Calculated properties

Task: estimate the r²SCAN+SOC result for BaAg2Si2 in I4/mmm ((110) in-plane biaxial strain of -2%).
Answer: theoretical band gap 0.00 eV

Task: estimate the LDA result for ordered Hf0.25Zr0.75VGe in I4mm.
Answer: theoretical band gap 0.00 eV

Task: estimate the TPSSh result for In2C3N6 in R32.
Answer: theoretical band gap 2.88 eV

Task: estimate the mBJ result for ordered Sr0.25Ba0.75S in Cmmm.
Answer: theoretical band gap 3.37 eV

Task: estimate the HSE06 result for TiNiCuAl in F-43m (at 8 GPa).
Answer: theoretical band gap 0.00 eV

Task: estimate the r²SCAN+SOC result for Ba2N2H in C2/c (under biaxial strain of +2% in the (001) plane, other dimensions fixed).
Answer: theoretical band gap 0.00 eV

Q: What does PBEsol give for HfPtSi in F-43m (at 10 GPa)?
A: The theoretical band gap is 1.44 eV.

Q: What does TPSS give for PbH2CdO2Cl2 in P3m1?
A: The theoretical band gap is 2.30 eV.

Q: What does HSE06 give for Cs2SrCdCl6 in Fm-3m?
A: The theoretical band gap is 5.56 eV.

Q: What does TASK give for OsPSb in Pmn21 (on the lattice of OsAsSb)?
A: The theoretical band gap is 0.65 eV.

Task: estimate the HSE03 result for ordered SnS0.75Te0.25 in C2/m.
Answer: theoretical band gap 0.00 eV

Task: estimate the AM05 result for RuPt in P4/mmm.
Answer: theoretical band gap 0.00 eV

Q: What does r2SCAN give for Mg2Bi2O7 in C2/m?
A: The theoretical band gap is 1.06 eV.

Q: What does HSE06 give for ordered CaTe0.25Se0.75 in R-3m?
A: The theoretical band gap is 2.32 eV.

Task: estimate the SCAN result for Mg3Y3PtSi2 in P-62m.
Answer: theoretical band gap 0.00 eV

Task: estimate the optB86b-vdW result for In3Bi3S2Se2Te5 in Cm.
Answer: theoretical band gap 0.25 eV

Task: estimate the r2SCAN result for ordered Ga0.5Al0.5N in R-3m (+1.6% [11-20] uniaxial strain).
Answer: theoretical band gap 2.77 eV

Q: What does HSE06 give for CoNi7 in Fm-3m?
A: The theoretical band gap is 0.00 eV.

Task: estimate the DSH result for Cl3F in Cmc21 (at 8 GPa).
Answer: theoretical band gap 4.80 eV

Task: estimate the rev-vdW-DF2 result for TaPt3 in Pm-3m.
Answer: theoretical band gap 0.00 eV

Task: estimate the HSE06 result for ZrGeO4 in Cmmm (under biaxial strain of -2.25% in the (010) plane, other dimensions fixed).
Answer: theoretical band gap 3.35 eV

Task: estimate the LDA result for chalcostibite CuSbS2.
Answer: theoretical band gap 0.61 eV
In the lab, it shows an optical gap of 1.5 eV (surface oxidised to antimony oxide, optical measurements).

Q: What does DSH give for Sr2CdI6 in C2/m?
A: The theoretical band gap is 4.43 eV.

Task: estimate the r2SCAN result for SrCd2PbTeSe3 in Pm.
Answer: theoretical band gap 1.48 eV

Q: What does r²SCANh give for BaZnO2 in Cmcm?
A: The theoretical band gap is 3.68 eV.

Q: What does HSE06 give for SrLiZn in P4/nmm (at the lattice parameters of SrMgZn)?
A: The theoretical band gap is 0.00 eV.

Task: estimate the RS-DDH result for ThOHF in R-3m.
Answer: theoretical band gap 6.47 eV

Task: estimate the HSE03 result for full-Heusler ScPd2Sn (+1% [001] uniaxial strain).
Answer: theoretical band gap 0.00 eV
Experimentally, unstrained ScPd2Sn (Fm-3m) has a band gap of 0 eV (a metal, no gap).

Q: What does LDA give for Mg2Zn3SSe4 in R3m (-1.6% biaxial strain in the (10-10) plane)?
A: The theoretical band gap is 1.28 eV.

Q: What does HSE03 give for Cu2Pt3 in P-3m1?
A: The theoretical band gap is 0.00 eV.

Q: What does HSE06 give for BaLaAuS2Se in Cmcm?
A: The theoretical band gap is 2.36 eV.

Q: What does rev-vdW-DF2 give for In2AlSbAs2 in Cm?
A: The theoretical band gap is 0.00 eV.